compound; space group; system; method; directionally averaged lattice contribution to the thermal conductivity at 300 K (MLFF + BTE) [W/mK]; MLIP-BTE lattice thermal conductivity κL in the best-conducting direction at 300 K [W/mK]; lattice contribution to the thermal conductivity at 300 K, minimized over direction (Boltzmann equation, ML interatomic potential) [W/mK]; ratio of maximum to minimum directional lattice thermal conductivity at 300 K from the Boltzmann transport equation with a machine learning interatomic potential; isotopically pure mean κL at 300 K (MLIP, BTE) [W/mK]; average phonon broadening relative to mode frequency at 300 K from the BTE with a machine-learning force field [%]; observed
chalcopyrite copper gallium telluride; -; temperature: 300; Boltzmann equation in PET-OMAD (on a structure that the potential relaxed and DFT didn't); 10.00; 10.10; 9.80; 1.04; 10.20; 1.3; thermal conductivity = 5.5 W/(m K) (polycrystal, 97% dense, 300 K, absolute steady-state method)
sodium antimonate; Pnna, no. 52; temperature: 300; Boltzmann equation in PET-MAD, on a structure that the potential relaxed and DFT didn't; 5.29; 6.57; 4.39; 1.50; 5.30; 2.1; -
sodium iodate; Pnma, no. 62; temperature: 300; Boltzmann equation in PET-MAD, on a structure that the potential relaxed and DFT didn't; 1.82; 1.92; 1.76; 1.09; 1.83; 3.5; -
Ba3CoC3N3; P63/m, no. 176; temperature: 300; Boltzmann equation in PET-OMat, on a structure that the potential relaxed and DFT didn't; 2.39; 3.44; 1.86; 1.84; 2.40; 4.8; -
LaOSe; Cmce, no. 64; temperature: 300; Boltzmann equation in PET-MAD (on a structure that the potential relaxed and DFT didn't); 3.60; 4.20; 2.30; 1.86; 3.60; 2.6; -
La4O5S; P-3m1; temperature: 300; Boltzmann equation in PET-MAD, on a structure that the potential relaxed and DFT didn't; 2.56; 2.87; 1.96; 1.46; 2.57; 3.5; -
MgNaP; P4/nmm, no. 129; temperature: 300; Boltzmann equation in PET-OMAD (on a structure that the potential relaxed and DFT didn't); 2.10; 2.50; 1.40; 1.86; 2.20; 6.3; -
ThBe2Se4; Cccm, no. 66; temperature: 300, grain: 50; Boltzmann equation in PET-MAD, on a structure that the potential relaxed and DFT didn't; 4.56; 4.75; 4.34; 1.10; 4.68; 1.0; -